Computed values

* BeCdClN in P3m1, no. 156, pressurized to 10 GPa: PET-OMAD-S (machine-learned potential) (remark: without LO-TO splitting) highest zone-center phonon 1188 cm⁻¹
* ordered InTe0.5Se0.5 in R3m, no. 160: DFT-LDA (remark: without LO-TO splitting) highest zone-center phonon 214 cm⁻¹
* CGeInNb in R3m, no. 160: PET-MAD-S 1.6 (machine-learned potential) (remark: doubtful: it relaxed to a cell whose proportions differ from the given one's by over 8%; without LO-TO splitting) highest zone-center phonon 562 cm⁻¹
* LuOsYZn in F-43m, no. 216: PET-MAD-S 1.6 (machine-learned potential) (remark: without LO-TO splitting) highest zone-center phonon 180 cm⁻¹
* ordered Sn0.25Si0.25Ge0.5 in P3m1, no. 156, (0001) in-plane biaxial strain of +2%: DFT-LDA (remark: without LO-TO splitting) highest zone-center phonon 348 cm⁻¹
* ordered Sn0.5Ge1.5SiN4 in Pm, no. 6: SevenNet-l3i5 (machine-learned potential) (remark: without LO-TO splitting) highest zone-center phonon 912 cm⁻¹
* O2Sc2Se in I-4m2, no. 119: DFT (PBE) (remark: without LO-TO splitting) highest zone-center phonon 569 cm⁻¹
* MgAg3 in Cmmm: DFT (PBE) (remark: without LO-TO splitting) highest zone-center phonon 211 cm⁻¹
* O8Ti2VW in Pmmm, no. 47: SevenNet-0 (machine-learned potential) (remark: doubtful: it relaxed to a cell whose proportions differ from the given one's by over 8%; without LO-TO splitting) highest zone-center phonon 745 cm⁻¹
* ordered Mg0.75Zn0.25O in Cmmm, no. 65, (001) plane strained biaxially by +2.4%, remaining dimensions unchanged: DFT (PBE) (remark: without LO-TO splitting) highest zone-center phonon 510 cm⁻¹
* O3TiY in R-3c, no. 167: SevenNet-l3i5 (machine-learned potential) (remark: without LO-TO splitting) highest zone-center phonon 517 cm⁻¹; vs lab value: O3TiY (Pnma): highest zone-centre phonon 650 cm⁻¹ (single crystal, 80 K, polarized Raman scattering)
* SiZn2 in Fd-3m, no. 227: DFT (PBEsol) (remark: without LO-TO splitting) highest zone-center phonon 300 cm⁻¹
* rubidium fluoride in Fm-3m, no. 225, uniaxially strained by -1% along [110]: DFT-LDA (remark: without LO-TO splitting) highest zone-center phonon 178 cm⁻¹; vs lab value: unstrained RbF (Fm-3m): highest zone-centre phonon 156 cm⁻¹ (far-infrared reflection)
* ordered In0.5Ga0.5Te in P-6m2, no. 187: PBE+D3(BJ) (remark: without LO-TO splitting) highest zone-center phonon 271 cm⁻¹
* zinc telluride, (001) in-plane biaxial strain of -1%: DFT (PBE) (remark: without LO-TO splitting) highest zone-center phonon 171 cm⁻¹; vs lab value: unstrained ZnTe (zinc blende, F-43m): highest zone-centre phonon 177 cm⁻¹ (single crystal, 300 K, off-resonance Raman)
* ordered Mg0.5Cd0.5Te in P3m1, no. 156: vdW-DF-C09 (remark: without LO-TO splitting) highest zone-center phonon 255 cm⁻¹